DFT-r2SCAN predicts that MnCo4Ni4 (I4/mmm) has an average volume per atom of 11.0 Å3/atom.

DFT-r2SCAN gives tetragonal CrB an average volume per atom of 8.2 Å3/atom. When CrB (Cmcm) is measured, the volume is 8.55 Å³/atom (diffraction).

DFT-PBEsol gives GdNi2Al5 (C2/m) an average volume per atom of 16.1 Å3/atom.

DFT-r2SCAN gives Cs4KCuO2S (P4/mmm) an average volume per atom of 33.8 Å3/atom.

r2SCAN+rVV10 predicts that Ca2HgO3 (Immm) has an average volume per atom of 13.8 Å3/atom.

PET-OMat-S (machine-learned potential) predicts that Sn3PbSi2 (I-4m2) has an average volume per atom of 31.7 Å3/atom.

EAM (force field) gives FePt2 (I4/mmm) an average volume per atom of 13.5 Å3/atom.

MACE-MPA-0 (machine-learned potential) gives MoNi2Si3 (R3m) an average volume per atom of 13.9 Å3/atom.

PET-MAD-S 1.6 (machine-learned potential) predicts that WTa5Nb (Cm) has an average volume per atom of 17.8 Å3/atom.

r2SCAN+D3(BJ)-ATM predicts that BaAgGa3 (I4mm) has an average volume per atom of 22.7 Å3/atom.

DFT-HSE06 gives YGaO3 (R-3c) an average volume per atom of 10.9 Å3/atom.

DFT-PBEsol predicts that BaCuSeF (P4/nmm) has an average volume per atom of 19.6 Å3/atom.

HISS predicts that Co6LiZnGa4 (I4/mmm) has an average volume per atom of 11.1 Å3/atom.

DFT-r2SCAN gives Cs2LiAgBr4 (P4mm) an average volume per atom of 34.9 Å3/atom.

DFT-r2SCAN gives Ti6Nb3FeCo2 (Cmmm) (remark: doubtful) an average volume per atom of 15.4 Å3/atom.

DFT-PBEsol predicts that Sn6Ge2Te3Se5 (I4/mmm) has an average volume per atom of 26.7 Å3/atom.

HSE06+D3(BJ) predicts that Li2IrI5Br (Cm) has an average volume per atom of 27.8 Å3/atom.

MACE-MPA-0 (machine-learned potential) predicts that Ga2Si2O7 (C2/m) has an average volume per atom of 10.7 Å3/atom.

DFT-PBEsol predicts that RbNa2TaSe4 (I-42m) has an average volume per atom of 31.0 Å3/atom.

PET-OMat-S (machine-learned potential) predicts that CrSi (P4/nmm) has an average volume per atom of 11.8 Å3/atom. Experiment gives CrSi (P213) a volume of 12.33 Å³/atom (diffraction).

DFT-PBEsol predicts that Pb2SnS3 (Immm) has an average volume per atom of 25.1 Å3/atom.

DFT-PBEsol predicts that Ni8SiGe7 (R3) has an average volume per atom of 12.5 Å3/atom.

PET-MAD-S 1.6 (machine-learned potential) gives ordered BaMgAuSi0.5Ge1.5 (C2) an average volume per atom of 22.9 Å3/atom.

r2SCAN+D3(BJ) predicts that HfAu5 (Cmmm) has an average volume per atom of 17.7 Å3/atom.